First-principles data

With DFT (PBEsol), we obtain for neutral antisite zinc on the gold sublattice (Zn_Au) in Ba4Rh2AuZn intermetallic in P-6m2 (32-atom simulation cell) a mean density of states in a window of roughly ±0.4 eV centred on EF of 0.774 states/eV per atom.

Calculations on magnesium-site lithium (Li_Mg) in Mg4LaY intermetallic in F-43m (sublattice concentration 1/32) with MS1 yield a mean density of states in a window of roughly ±0.4 eV centred on EF of 0.953 states/eV per atom.

With DFT (LDA), we obtain for the cobalt nickel arsenide CoNiAs in Pnma a mean density of states in a window of roughly ±0.4 eV centred on EF of 0.664 states/eV per atom.

With DFT (PBEsol), we obtain for a neutral As vacancy in Co3AsO8 in R-3m (48-atom cell) a mean density of states in a window of roughly ±0.4 eV centred on EF of 0.655 states/eV per atom, a spin polarization P close to the Fermi level of -58.95 %, a total spin magnetic moment of the cell of 12.96 Bohr magnetons and a maximum local spin moment of 0.796 Bohr magnetons.

Calculations on cobalt-site gallium (Ga_Co) (site 1 of 2) in Ta2Ru3Co3 intermetallic in Pmm2 (sublattice concentration 1/12) with optB88-vdW yield a mean density of states in a window of roughly ±0.4 eV centred on EF of 1.071 states/eV per atom.

With r2SCAN+SOC, we obtain for Zr6GaBi2 in P-62m a mean density of states in a window of roughly ±0.4 eV centred on EF of 0.426 states/eV per atom.

Calculations on aluminum-site lead (Pb_Al) in aluminum carbide Al2C in P6_3/mmc (sublattice concentration 1/36) with DFT (r2SCAN) yield a mean density of states in a window of roughly ±0.4 eV centred on EF of 0.113 states/eV per atom.

With r2SCAN+SOC, we obtain for a neutral vacancy on the copper sublattice (V_Cu) in MgCu2In intermetallic in P6_3/mmc (32-atom simulation cell) a mean density of states in a window of roughly ±0.4 eV centred on EF of 0.305 states/eV per atom.

With r2SCAN+SOC, we obtain for aluminum-site nickel (Ni_Al) in YPt2Al3 intermetallic in P6/mmm (sublattice concentration 1/18) a mean density of states in a window of roughly ±0.4 eV centred on EF of 0.402 states/eV per atom.

With DFT (LDA), we obtain for the copper indium chromium sulfide CuInCr4S8 in F-43m a mean density of states in a window of roughly ±0.4 eV centred on EF of 0.268 states/eV per atom, a spin polarization P close to the Fermi level of 72.82 % and a maximum local spin moment of 2.765 Bohr magnetons. In experiments on it, the ordered moment is 2.54 μB (A-site ordered spinel (breathing pyrochlore), for Cr, 2 K, powder neutron diffraction).

Calculations on Co3In7 intermetallic in Im-3m with DFT (r2SCAN) yield a mean density of states in a window of roughly ±0.4 eV centred on EF of 0.544 states/eV per atom, a spin polarization P close to the Fermi level of -58.52 % and a maximum local spin moment of 1.316 Bohr magnetons.

Calculations on tantalum-site yttrium (Y_Ta) in tantalum silicide TaSi2 in P3_212 (sublattice concentration 1/9) with rev-vdW-DF2 yield a mean density of states in a window of roughly ±0.4 eV centred on EF of 0.269 states/eV per atom.

Calculations on CuSO4 in P-42c with DFT (r2SCAN) yield a mean density of states in a window of roughly ±0.4 eV centred on EF of 0.251 states/eV per atom, a spin polarization P close to the Fermi level of -76.71 % and a maximum local spin moment of 0.686 Bohr magnetons. When CuSO4 (Pnma) is measured, the ordered moment is 0.83 μB (for Cu, 4.2 K).

Calculations on a neutral vacancy on the zirconium sublattice (V_Zr) (4-fold site) in zirconium gallium carbide Zr4GaC2 in Cmcm (42-atom simulation cell) with hybrid DFT (HSE06) yield a mean density of states in a window of roughly ±0.4 eV centred on EF of 0.381 states/eV per atom.

With DFT (PBEsol), we obtain for gallium-site aluminum (Al_Ga) (2-fold site) in CoGa5 intermetallic in I4/mcm (sublattice concentration 1/20) a mean density of states in a window of roughly ±0.4 eV centred on EF of 0.386 states/eV per atom.

Calculations on neutral antisite titanium on the cobalt sublattice (Ti_Co) (site 1 of 2) in TiNbCo6 intermetallic in P-6m2 (24-atom simulation cell) with DFT (r2SCAN) (remark: doubtful: the average over energy may be far from the value at the Fermi level itself, and can even change the other way) yield a mean density of states in a window of roughly ±0.4 eV centred on EF of 0.947 states/eV per atom.

Calculations on Te substituting for P in TaCo2P2 in P-3m1 (1 in 12) with r2SCAN+SOC yield a mean density of states in a window of roughly ±0.4 eV centred on EF of 0.580 states/eV per atom.

With hybrid DFT (HSE06), we obtain for neutral interstitial hydrogen (H_i) in Sr5Tl3 intermetallic in Fmmm (32-atom simulation cell) a mean density of states in a window of roughly ±0.4 eV centred on EF of 0.830 states/eV per atom.

With hybrid DFT (HSE06), we obtain for Ta3Mo8 intermetallic in C2/m a mean density of states in a window of roughly ±0.4 eV centred on EF of 0.390 states/eV per atom.

With DFT (r2SCAN), we obtain for a neutral Ge vacancy in MgRh4Zn2Ge in P4/mmm (32-atom cell) a mean density of states in a window of roughly ±0.4 eV centred on EF of 0.470 states/eV per atom.

With DFT (r2SCAN), we obtain for strontium-site lanthanum (La_Sr) (14-fold site) in Ba2Sr3InGa5 intermetallic in P-6m2 (sublattice concentration 1/12) a mean density of states in a window of roughly ±0.4 eV centred on EF of 0.544 states/eV per atom.

With DFT (PBEsol), we obtain for a neutral Cr-on-Rh antisite (site 2 of 2) in CrMnRh6 in P-6m2 (24-atom cell) (remark: doubtful) a mean density of states in a window of roughly ±0.4 eV centred on EF of 1.079 states/eV per atom, a spin polarization P close to the Fermi level of 17.57 %, a total spin magnetic moment of the cell of 4.233 Bohr magnetons and a maximum local spin moment of 2.670 Bohr magnetons.

Calculations on Pb substituting for Al in LaYAl2 in Fm-3m (1 in 16) with hybrid DFT (HSE06) yield a mean density of states in a window of roughly ±0.4 eV centred on EF of 0.339 states/eV per atom.

With DFT (PBEsol), we obtain for a neutral vacancy on the tantalum sublattice (V_Ta) in TiTaRu6 intermetallic in P4/mmm (32-atom simulation cell) a mean density of states in a window of roughly ±0.4 eV centred on EF of 1.240 states/eV per atom.

Calculations on palladium-site rhenium (Re_Pd) (site 2 of 2) in D022 TaPd3 (3.7% Re doping) with DFT (PBEsol) yield a mean density of states in a window of roughly ±0.4 eV centred on EF of 0.507 states/eV per atom.

Calculations on vanadium-site magnesium (Mg_V) in L12 VIr3 (12.5% Mg doping) with r2SCAN+SOC yield a mean density of states in a window of roughly ±0.4 eV centred on EF of 0.587 states/eV per atom.

Calculations on tin-site bismuth (Bi_Sn) (site 3 of 3) in Sr2MgPt2Sn3 intermetallic in Cm (sublattice concentration 1/12) with DFT (r2SCAN) yield a mean density of states in a window of roughly ±0.4 eV centred on EF of 0.360 states/eV per atom.

Calculations on oxygen-site nitrogen (N_O) (next to 4 Lu) in lutetium iridium oxide Lu2Ir2O7 in Fd-3m (sublattice concentration 1/28) with DFT (PBEsol) yield a mean density of states in a window of roughly ±0.4 eV centred on EF of 0.449 states/eV per atom.

Calculations on aluminum-site zinc (Zn_Al) in Ir3RhAl4 intermetallic in I4/mmm (sublattice concentration 1/16) with hybrid DFT (HSE06) yield a mean density of states in a window of roughly ±0.4 eV centred on EF of 0.137 states/eV per atom.

Calculations on tin-site bismuth (Bi_Sn) (site 3 of 3) in ordered Sn0.25Si0.75 in Pm (sublattice concentration 1/6) with hybrid DFT (HSE06) yield a mean density of states in a window of roughly ±0.4 eV centred on EF of 0.172 states/eV per atom.

Calculations on a neutral vacancy on the manganese sublattice (V_Mn) in MnIr4Ga3 intermetallic in I4/mmm (32-atom simulation cell) with DFT (PBEsol) yield a mean density of states in a window of roughly ±0.4 eV centred on EF of 0.346 states/eV per atom, a spin polarization P close to the Fermi level of 52.20 %, a total spin magnetic moment of the cell of 11.5 Bohr magnetons and a maximum local spin moment of 3.486 Bohr magnetons.

With DFT (PBEsol), we obtain for barium-site cesium (Cs_Ba) in barium tin germanide BaSn2Ge2 in I4/mmm (sublattice concentration 1/5) a mean density of states in a window of roughly ±0.4 eV centred on EF of 0.385 states/eV per atom.